| Compound | Case | measured | Theory | Remark | Result |
|---|---|---|---|---|---|
| bare Cu(111) surface | ordered monolayer of the carboxylic acid C19H38O2 (R-COOH → RCOO* + ½ H2, R = octadecyl), 5.21 molecules per nm², 2 per cell | - | rev-vdW-DF2 | - | number of tail bonds in the gauche conformation 0 per cell; ⟨N_bonds⟩ (molecule–surface) 2 per molecule; mean molecule–substrate oxygen–copper bond distance 2.01 Å |
| B-Nb2O5 | interstitial molybdenum atom (Mo_i) | - | r²SCAN with HSE06 band edges | a lower state may be missing; the guest may have taken a host atom's site; an unsure finite-size correction; such peaks were too low in GaN | vertical emission energy for radiative hole capture by the +5 state 1.00 eV |
| a-Ga-Zn-O (cation ratio Ga:Zn = 2:1) | O atom (bonded to 3 Ga at 1.84 to 1.93 Å), defect-free, quenched sample 2 | - | HSE06 on r²SCAN geometries | such values missed their lab check; a learned potential made the glass | C_Q(¹⁷O) 5.58 MHz |
| NH3 adsorbed on bare GaAs(110) | coverage 0.74 per nm², intact | - | RPA+rSE@PBEsol//r²SCAN+rVV10 | this method missed its lab check | energy of adsorption, negative when adsorption is favorable -1.28 eV |
| beta-PdCl2 | - | PdCl2 (Pnnm): volume 23.33 Å³/atom (diffraction) | rev-vdW-DF2 | has imaginary modes | cell volume per atom 24 A^3/atom |
| amorphous indium gallium zinc oxide with an atomic ratio of In:Ga:Zn = 5:1:3 | H atom (neighbours In at 2.02 Å (which has 5 O), In at 2.03 Å (4 O); nearest O at 2.48 and 2.77 Å) at interstitial H (charge -1; as H on metal; nearest metals In at 2.0 Å, In at 2.0 Å, Zn at 2.4 Å, Zn at 2.8 Å and In at 3.6 Å) | - | LAK on r²SCAN geometries | such values missed their lab check, which had only other elements; a learned potential made the glass; usually not the lowest form at this charge; the sign means little, as η is near 1 | ²H QCC (C_Q) -0.025 MHz; EFG asymmetry parameter η 0.96 |
| amorphous indium gallium zinc oxide with an atomic ratio of In:Ga:Zn = 10:1:1 | O atom (neighbours In at 2.06 Å (which has 5 O), In at 2.08 Å (4 O), In at 2.11 Å (5 O); 2.64 Å from the defect) at interstitial H (charge -1; as H on metal; nearest metals In at 1.9 Å, In at 2.2 Å, In at 2.6 Å, In at 3.2 Å and In at 3.3 Å) | - | r2SCAN | not checked against measurements; a learned potential made the glass; usually not the lowest form at this charge; without the cell's charged background, about 0.2 eV higher per unit of positive charge; with the core hole its sign may differ | O 1s BE shift (initial state only) vs. mean O BE of the defect-free film -0.32 eV; ΔE_B(O 1s, initial state) with respect to the same site in the defect-free cell -0.33 eV |
| the reaction Ta((CH3)3CN)(N(CH3)2)3(g) + 3 Al(CH3)3(g) → Al3Ta(s) + CH3C(CH2)CH3(g) + 3 CH3NCH2(g) + 4 C2H4(g) + HCN(g) + 7 H2(g) | - | - | optB88-vdW//rev-vdW-DF2 | this method missed its lab check, putting depositions too far uphill | electronic energy of reaction 10.65 eV; Gibbs free energy of reaction at 200 °C and 1 bar partial pressure of each gas 2.19 eV; Gibbs free energy of reaction at 300 °C and 1 bar partial pressure of each gas 0.74 eV; Gibbs free energy of reaction at 400 °C and 1 bar partial pressure of each gas -0.71 eV |